Simulation summary

| Compound | Symmetry | Case | Theory | Result | lab value |
|---|---|---|---|---|---|
| cesium aluminum sulfide (CsAlS2) | C2/c | [010] axis strained uniaxially by -1.5% | hybrid DFT (HSE06) | a 7.688 angstrom; unit-cell parameter b 12.26 angstrom; lattice parameter c 5.795 angstrom; density 2.938 g/cm3; ⟨dNN⟩ 2.608 angstrom; smallest first-neighbour distance of cesium 3.674 angstrom | - |
| MgIr2Ga2 intermetallic | P4/mbm | - | DFT (r2SCAN) | a 7.235 angstrom; lattice parameter c 2.881 angstrom; density 12.07 g/cm3; ⟨dNN⟩ 2.584 angstrom; smallest first-neighbour distance of magnesium 2.816 angstrom; longest center-to-vertex distance in the Mg coordination polyhedron 3.070 angstrom | - |
| Na3TaF8 | C2/c | +1% biaxial strain in the (100) plane | DFT (r2SCAN) | a 11.46 angstrom; unit-cell parameter b 5.368 angstrom; lattice parameter c 11.17 angstrom; density 4.544 g/cm3; ⟨dNN⟩ 2.075 angstrom; smallest first-neighbour distance of fluorine 1.996 angstrom | Na3TaF8 (C2/c): a = 11.52, b = 5.38, c = 11.21 Å (X-ray diffraction, on the paper's own axes) |
| Cs2NiRhS4 | P2/c | - | DFT (r2SCAN) | a 7.744 angstrom; unit-cell parameter b 7.444 angstrom; lattice parameter c 6.400 angstrom; density 5.183 g/cm3; ⟨dNN⟩ 2.626 angstrom; interaxial angle β in the conventional cell 105.2 degrees | - |
| C18H12N6NiS4 | P-1 | - | r2SCAN+D3(BJ) | a 7.329 angstrom; unit-cell parameter b 8.843 angstrom; lattice parameter c 9.294 angstrom; density 1.655 g/cm3; ⟨dNN⟩ 1.209 angstrom; smallest first-neighbour distance of carbon 1.080 angstrom | - |
| Mg4RhPd2Ag intermetallic | R-3m | (0001)-plane biaxial strain: +3% | DFT (r2SCAN) | a 4.614 angstrom; lattice parameter c 21.61 angstrom; density 6.513 g/cm3; ⟨dNN⟩ 2.655 angstrom; smallest first-neighbour distance of silver 2.791 angstrom; longest center-to-vertex distance in the Ag coordination polyhedron 3.192 angstrom | - |
| beta-WO3 | Pbcn | - | hybrid DFT (HSE06) | a 7.503 angstrom; unit-cell parameter b 7.741 angstrom; lattice parameter c 7.596 angstrom; density 6.980 g/cm3; ⟨dNN⟩ 1.774 angstrom; smallest first-neighbour distance of tungsten 1.756 angstrom | density 7160 kg/m³ (orthorhombic, 298 K) |
| Co3PdPt2 | Amm2 | no spin | DFT-PBEsol | a 4.245 angstrom; unit-cell parameter b 2.638 angstrom; lattice parameter c 13.44 angstrom; density 14.86 g/cm3; ⟨dNN⟩ 2.522 angstrom | - |
| Rh2Pd3 intermetallic | R-3m | at p = 6 GPa | DFT (r2SCAN) | a 2.717 angstrom; lattice parameter c 33.12 angstrom; density 12.36 g/cm3; ⟨dNN⟩ 2.673 angstrom; smallest first-neighbour distance of rhodium 2.615 angstrom; longest center-to-vertex distance in the Rh coordination polyhedron 2.717 angstrom | - |
| CrPTe3 | C2/m | (001)-plane biaxial strain: +1% | rev-vdW-DF2 | a 6.931 angstrom; unit-cell parameter b 11.84 angstrom; lattice parameter c 7.033 angstrom; density 5.677 g/cm3; ⟨dNN⟩ 2.578 angstrom; smallest first-neighbour distance of chromium 2.719 angstrom | - |
| L1₂-ordered AgPt3 | - | - | DFT (r2SCAN) | a 3.972 angstrom; density 18.37 g/cm3; ⟨dNN⟩ 2.809 angstrom | a = 3.89 Å (L1_2) |
| MnCoNi2 intermetallic | Pmmm | (001)-plane biaxial strain: -1.5% | DFT-PBEsol | a 2.425 angstrom; unit-cell parameter b 3.451 angstrom; lattice parameter c 4.990 angstrom; density 9.196 g/cm3; ⟨dNN⟩ 2.425 angstrom; smallest first-neighbour distance of nickel 2.425 angstrom | - |
| Xe | P63/mmc | - | HSE06+D3 | a 4.671 angstrom; lattice parameter c 7.636 angstrom; density 3.022 g/cm3; ⟨dNN⟩ 4.671 angstrom; smallest first-neighbour distance of xenon 4.671 angstrom; longest center-to-vertex distance in the Xe coordination polyhedron 4.674 angstrom | Xe (P63/mmc): a = 4.34 Å (film, 26 K); Xe (solid, Fm-3m): density 3.78 g/cm³ (solid, cryogenic) |
| MnPd3Zn4 | P4/mmm | -2% biaxial strain in the (001) plane | DFT-PBEsol | a 2.992 angstrom; lattice parameter c 12.04 angstrom; density 9.794 g/cm3; ⟨dNN⟩ 2.590 angstrom; smallest first-neighbour distance of manganese 2.567 angstrom; longest center-to-vertex distance in the Mn coordination polyhedron 2.992 angstrom | - |
| Ni2SiGe | Fm-3m | at p = 12 GPa | DFT (r2SCAN) | a 5.623 angstrom; density 8.148 g/cm3; ⟨dNN⟩ 2.435 angstrom; smallest first-neighbour distance of silicon 2.435 angstrom; longest center-to-vertex distance in the Si coordination polyhedron 2.435 angstrom; change in cell volume -5.854 % | - |
| Nb2GeSe2 | R-3m | [1-100] axis strained uniaxially by -2.4% | r2SCAN+D3(BJ) | a 3.568 angstrom; lattice parameter c 27.28 angstrom; density 6.787 g/cm3; ⟨dNN⟩ 2.575 angstrom; smallest first-neighbour distance of selenium 2.630 angstrom; longest center-to-vertex distance in the Se coordination polyhedron 2.635 angstrom | - |
| 1T''-VTe2 | C2/m | (010)-plane biaxial strain: +1% | r2SCAN+D3(BJ) | a 14.44 angstrom; unit-cell parameter b 3.563 angstrom; lattice parameter c 9.218 angstrom; density 6.876 g/cm3; ⟨dNN⟩ 2.621 angstrom; smallest first-neighbour distance of vanadium 2.548 angstrom | - |
| sodium barium vanadium fluoride (NaBaVF6) | P312 | (0001)-plane biaxial strain: -0.5% | hybrid DFT (HSE06) | a 5.610 angstrom; lattice parameter c 5.452 angstrom; density 3.635 g/cm3; ⟨dNN⟩ 2.059 angstrom; smallest first-neighbour distance of fluorine 1.949 angstrom; longest center-to-vertex distance in the F coordination polyhedron 1.949 angstrom | - |
| copper zinc oxide (Cu2ZnO4) | I41/a | - | DFT (r2SCAN) | a 5.348 angstrom; lattice parameter c 9.499 angstrom; density 6.270 g/cm3; ⟨dNN⟩ 1.872 angstrom; shortest interatomic distance involving Cu 1.828 angstrom | - |
| L10 FePt | P4/mmm | at 2 GPa | DFT-PBEsol | a 2.676 angstrom; lattice parameter c 3.710 angstrom; density 15.69 g/cm3; ⟨dNN⟩ 2.650 angstrom; smallest first-neighbour distance of iron 2.650 angstrom; longest center-to-vertex distance in the Fe coordination polyhedron 2.676 angstrom | FePt (P4/mmm) at ambient pressure: a = 2.724, c = 3.72 Å (X-ray diffraction); FePt (tetraferroplatinum, tetragonal, P4/mmm) at ambient pressure: density 15.16 g/cm³ |
| cubic CsPbBr3 | Pm-3m | - | DFT (r2SCAN) | a 5.944 angstrom; density 4.586 g/cm3; ⟨dNN⟩ 3.218 angstrom; smallest first-neighbour distance of cesium 4.203 angstrom; longest center-to-vertex distance in the Cs coordination polyhedron 4.203 angstrom | a = 5.874 Å (perovskite, high-temperature form); CsPbBr3 (orthorhombic, Pnma): density 4.86 g/cm³ |
| CaGeTe2 | Fd-3m | - | DFT (r2SCAN) | a 12.43 angstrom; density 5.091 g/cm3; ⟨dNN⟩ 3.075 angstrom | - |
| AgCNS | C2/c | - | DFT (r2SCAN) | a 8.665 angstrom; unit-cell parameter b 8.094 angstrom; lattice parameter c 8.150 angstrom; density 3.866 g/cm3; ⟨dNN⟩ 1.525 angstrom; interaxial angle β in the conventional cell 94.02 degrees | a = 8.774, b = 7.972, c = 8.182 Å (X-ray diffraction, on the paper's own axes), density 3.746 g/cm³ |
| Ba3Au4In2 intermetallic | C2/m | [010] axis strained uniaxially by -2.4% | DFT (r2SCAN) | a 12.78 angstrom; unit-cell parameter b 4.697 angstrom; lattice parameter c 9.699 angstrom; density 8.944 g/cm3; ⟨dNN⟩ 3.003 angstrom; smallest first-neighbour distance of barium 3.309 angstrom | - |
| SbGaSe2Te | R3m | at p = 4 GPa | r2SCAN+D3(BJ) | a 3.872 angstrom; lattice parameter c 55.01 angstrom; density 6.655 g/cm3; ⟨dNN⟩ 2.731 angstrom; smallest first-neighbour distance of tellurium 2.644 angstrom; longest center-to-vertex distance in the Te coordination polyhedron 2.891 angstrom | - |
| lead nickel bismuth fluoride (PbNiBiF) | P4/nmm | [001] axis strained uniaxially by +0.75% | DFT-PBEsol | a 3.887 angstrom; lattice parameter c 10.57 angstrom; density 10.27 g/cm3; ⟨dNN⟩ 2.556 angstrom; smallest first-neighbour distance of lead 2.518 angstrom; longest center-to-vertex distance in the Pb coordination polyhedron 2.518 angstrom | - |
| Zn4S2SeTe | P3m1 | [0001] axis strained uniaxially by -1% | DFT (r2SCAN) | a 3.994 angstrom; lattice parameter c 25.92 angstrom; density 4.936 g/cm3; ⟨dNN⟩ 2.388 angstrom; smallest first-neighbour distance of sulfur 2.312 angstrom; longest center-to-vertex distance in the S coordination polyhedron 2.403 angstrom | - |
| TiTa5NiPt intermetallic | Pmm2 | - | DFT (r2SCAN) | a 5.102 angstrom; unit-cell parameter b 5.117 angstrom; lattice parameter c 5.056 angstrom; density 15.18 g/cm3; ⟨dNN⟩ 2.601 angstrom | - |
| hafnium titanium germanide (HfTiGe) | P4/nmm | - | DFT (r2SCAN) | a 3.793 angstrom; lattice parameter c 7.343 angstrom; density 9.397 g/cm3; ⟨dNN⟩ 2.720 angstrom; smallest first-neighbour distance of hafnium 2.772 angstrom; longest center-to-vertex distance in the Hf coordination polyhedron 2.788 angstrom | - |
| NbRuCoAl intermetallic | F-43m | - | DFT (r2SCAN) | a 6.070 angstrom; density 8.314 g/cm3; ⟨dNN⟩ 2.628 angstrom | - |
| Ti2Ta2CoAl7 intermetallic | Imm2 | - | DFT (r2SCAN) | a 3.929 angstrom; unit-cell parameter b 3.931 angstrom; lattice parameter c 23.80 angstrom; density 6.374 g/cm3; ⟨dNN⟩ 2.714 angstrom | - |
| CaZnSn intermetallic | P63/mmc | - | DFT-PBEsol | a 4.557 angstrom; lattice parameter c 7.905 angstrom; density 5.236 g/cm3; ⟨dNN⟩ 2.851 angstrom | - |